First-principles data

crystal; space group; theory; remark; static ε_r; experimental value
Cu3AgO2; R-3m; GGA-PBEsol; doubtful; 11.2; -
corundum-type gallia; -; LDA; -; 13.9; Ga2O3 (alpha, corundum, R-3c): static permittivity 18.01 (film, along c, 300 K, infrared ellipsometry with LST relation)
trigonal MgZn2O3 (magnesium zinc oxide); P3m1, #156; r²SCAN; -; 7.7; -
cubic Al3GaN4 (aluminum gallium nitride); Pm-3m, #221; GGA-PBEsol; -; 23.2; -
Zn4SiGe3N8; P1; r²SCAN; -; 9.5; -
trigonal MgZnSe2 (magnesium zinc selenide); P3m1, #156; GGA-PBE; -; 9.1; -
wurtzite gallium(III) phosphide; P63mc, #186; GGA-PBE; doubtful; 12.5; GaP (cubic, F-43m): static permittivity 11.1
antifluorite disodium selenide; -; LDA; -; 6.9; -